Calculated properties

* FeCoPdRh in Pmmm, #47, on the lattice of FeCoPdNi: LDA net magnetic moment μ 1.11 μ_B/atom
* PtFe in Pm-3m, #221: PBE+SOC (remark: not the ground state) net magnetic moment μ 1.70 μ_B/atom [measured: PtFe (L1_0, P4/mmm): saturation moment per atom 1.7 μB (approximate value, magnetometry)]
* Mn3ZnO4 in R-3m, #166: GGA-PBEsol net magnetic moment μ 1.76 μ_B/atom
* super-tetragonal BiFeO3, at 1 GPa: r²SCAN net magnetic moment μ 0.00 μ_B/atom [measured: BiFeO3 (perovskite): saturation moment per atom 0.01 μB (in a saturating field, 5 K, weak ferromagnetism of canted antiferromagnet, epitaxial film, SQUID magnetometry)]
* Fe3Co7 in Amm2, +2% biaxial strain in the (001) plane: GGA-PBEsol net magnetic moment μ 1.82 μ_B/atom
* Ba2CoMoO6 in Fm-3m, #225, at 10 GPa: PBEsol+U net magnetic moment μ 0.30 μ_B/atom
* CoNi in P63/mmc, #194: BLYP net magnetic moment μ 1.17 μ_B/atom [measured: CoNi (alloy, Fm-3m): saturation moment per atom 1.235 μB (magnetic induction)]
* Li5Ti2Ni5O12 in C2, #5: r²SCAN net magnetic moment μ 0.04 μ_B/atom
* MoSn2S6 in C2/m, #12, -2% uniaxial strain along [100]: rev-vdW-DF2 net magnetic moment μ 0.09 μ_B/atom
* NaBe3CoF9 in Cc, #9: r²SCAN net magnetic moment μ 0.21 μ_B/atom
* MgOsO3 in R-3: r²SCAN net magnetic moment μ 0.20 μ_B/atom
* Dy2IrNi in Fm-3m: GGA-PBEsol net magnetic moment μ 2.41 μ_B/atom